Simulation summary

Mn2Fe4Al3In3 (space group I4/mmm); r²SCAN (remark: doubtful: it relaxed to a cell whose proportions differ from the given one's by over 8%); volume per atom 15 Å3/atom
SrRhGe3 (space group I4mm), at 2.5 GPa; r²SCAN; volume per atom 20 Å3/atom
Y2Fe4Si3Ge (space group Amm2), +2.4% biaxial strain in the (001) plane; PET-OMat-S (machine-learned potential); volume per atom 16 Å3/atom
In4GaP2Sb3 (space group R3m), +1% biaxial strain in the (0001) plane; TM; volume per atom 30 Å3/atom
ZrPb2CGe2 (space group I-4m2); GAM; volume per atom 25 Å3/atom
La2Pd2PAsO2 (space group P4mm); HSE06; volume per atom 18 Å3/atom
HfNb2O7 (space group Pa-3), at 4 GPa; PBEsol; volume per atom 17 Å3/atom
ZnV2Ga4 (space group I4/mmm); AM05; volume per atom 15 Å3/atom
NbMoSi4 (space group C2/m); HSE06; volume per atom 14 Å3/atom
SnSTe (space group P3m1); HSE06+D3(BJ); volume per atom 25 Å3/atom
MgCdHg3S5 (space group R3m), -4.5% biaxial strain in the (10-10) plane; r²SCAN; volume per atom 24 Å3/atom
Rb4HI2Cl (space group Cmmm); MACE-MPA-0 (machine-learned potential); volume per atom 43 Å3/atom
SnSi7 (space group I-42m); r²SCAN; volume per atom 22 Å3/atom
Hf3TaC4 (space group Pmmm); r²SCAN; volume per atom 12 Å3/atom
AgCuO2 (space group Pmmm); LDA; volume per atom 12 Å3/atom; vs observed: AgCuO2 (R-3m): volume 12.39 Å³/atom (diffraction)
RbKCaH4 (space group I4mm); PBEsol; volume per atom 20 Å3/atom